HSE06 run on Sn3Mg4SiN8 (R3m, No. 160) finished: calculated energy gap = 0.91 eV
PBE+D3(BJ) run on AlBNP (R3m, No. 160), neutral N vacancy defect (Vac_N), 28 atoms per supercell, pure elements as reference finished: formation energy E_f = 4.96 eV
PBEsol run on mercury zinc selenide (HgZnSe2) (P3m1, No. 156), (11-20) surface, film thickness 6.2 Å finished: calculated energy gap = 1.50 eV
PBEsol run on iron thiophosphate, neutral P vacancy defect (Vac_P) in a sheet, 30-site supercell finished: total magnetic moment per cell = 3 μ_B, largest atomic spin magnetic moment = 0.503 μ_B
PBEsol+D3 run on mercury aluminum telluride (HgAl2Te4) (C2, No. 5) finished: cell volume per atom = 30.9 Å³/atom
SevenNet-l3i5 (machine-learned potential) run on gallium(III) antimonide, neutral Li in an interstitial position (Li_i), Ga-rich environment, 32 atoms per supercell finished: formation energy E_f = -0.55 eV
HSE06 run on Ga6Te3Se2S, atomically thin sheet (remark: doubtful: it includes the strain energy of another functional's geometry) finished: enthalpy of mixing from the two-dimensional end members Ga2TeSe and Ga2TeS of the same structure type = -1.906 meV per atom
PBE run on HfSi2N4 (Pm, No. 6), Ga replacing Si (Ga_Si) (site 4 of 4), Ga doping level: 25% finished: calculated largest eigenvalue gap in the neighborhood of the Fermi level = 2.110 eV, calculated energy of the lowest unoccupied state relative to the highest occupied state = 0.000 eV
SevenNet-0 (machine-learned potential) run on K3PtO2 (P42/mnm), (100) surface, 6.3 Å film finished: surface energy per unit area = 0.32 J/m²
PBE+D3(BJ) run on In3Ga2P2As3 (R3m), (11-20) surface, 8.4 Å film (remark: doubtful: it includes the strain energy of another functional's geometry) finished: surface energy per unit area = 0.70 J/m²
LDA run on Mg3Cu3As4 (P-43m), neutral Mg-on-Cu antisite, 40-atom cell, from the pure elements (remark: doubtful: it includes the strain energy of another functional's geometry) finished: formation energy E_f = -0.85 eV
PBEsol run on T′-lanthanum copper oxide, (100) surface, film thickness 6.0 Å (remark: doubtful: it includes the strain energy of another functional's geometry) finished: surface energy per unit area = 1.25 J/m²
HSE06+D3(BJ) run on mercury zinc sulfide (HgZnS2) (Cm, No. 8), neutral Hg-on-Zn antisite defect (Hg_Zn) (site 1 of 3), 36-site supercell finished: calculated largest eigenvalue gap in the neighborhood of the Fermi level = 1.498 eV, calculated energy of the lowest unoccupied state relative to the highest occupied state = 1.498 eV
PBEsol run on Zr3CN (R3c, No. 161), S replacing C (S_C), S doping level: 25% finished: lattice parameter a = 5.722 Å, c = 15.95 Å, average nearest-neighbor distance at the 6-coordinate dopant site = 2.459 Å, change in average atomic volume = 3.308 %
HSE06@PBE run on indium gallium selenide (InGaSe2) (P-3m1, No. 164) finished: calculated smallest direct gap = 1.027 eV
HSE06@PBE run on alpha-germanium monoselenide, atomically thin sheet, number of layers: 2 finished: calculated smallest direct gap = 1.508 eV; vs experimental value: GeSe (Pnma): smallest direct gap = 1.52 eV (nanostructure, 4 layers, diffuse reflectance)